Simulation summary

According to r2SCAN, InCu2 (Cmcm) (P = 8 GPa) has an average volume per atom of 14.0 A^3/atom. According to r2SCAN, ThNa2As2 (P-3m1) (+2.4% (11-20) biaxial strain) has a strain energy of 8.304 meV/atom and an average in-plane stress (σxx + σyy)/2 (tensile > 0) of 2.001 GPa. At the PET-MAD-S 1.6 (machine-learned potential) level, GaIn5P6 (P31m) shows a formation energy from the elements of -0.39 eV/atom. At the HSE06 level, Al7Ru (Fmmm) (remark: doubtful: the average over energy may be far from the value at the Fermi level itself, and can even change the other way) shows a density of states N(E) averaged over approximately EF ± 0.2 eV of 0.292 states/eV per atom. According to MACE-MPA-0 (machine-learned potential), C49 hafnium disilicide (Cmcm) (P = 8 GPa) has an average volume per atom of 15.4 A^3/atom. As measured, HfSi2 (Cmcm) at ambient pressure has a volume of 16.23 Å³/atom (diffraction). At the PBEsol level, pyrite-type magnesium peroxide shows a calculated smallest direct gap of 4.079 eV. Measurements on MgO2 (Pa-3) find an optical gap of 4.41 eV (nanostructure, UV-Vis absorption). According to TPSS, VTiSi2 (Pmc2_1) has a density of states N(E) averaged over approximately EF ± 0.2 eV of 0.662 states/eV per atom. At the WC level, zinc-blende gallium arsenide (F-43m) (uniaxial strain ε = +4.5% along [001]) shows a strain energy of 11.45 meV/atom and a longitudinal stress in uniaxial tension (+) or compression (−) of 3.659 GPa. According to LDA, TaTi2W3 (P4/mmm) has a calculated energy band gap of 0.00 eV. According to r2SCAN, MoSrF6 (C2/m) (+1.5% (100) biaxial strain) (remark: doubtful: it relaxed to a cell whose proportions differ from the given one's by over 8%) has an average volume per atom of 14.3 A^3/atom. At the PBEsol level, Ga2O3 (Pbcn) (+2% biaxial strain in the (100) plane, other dimensions held) shows a lowest zone-center optical phonon frequency (negative if imaginary) of 122.0 cm⁻¹, an ε∞ (isotropic average) of 4.879 and a static refractive index n(0) averaged over directions of 2.209. Experiment gives unstrained Ga2O3 (C2/m) a refractive index of 1.93. Experiment gives unstrained Ga2O3 (β, C2/m) an electronic permittivity of 3.6. According to revTPSS, Ti2MgC (P6_3/mmc) has an average volume per atom of 15.2 A^3/atom.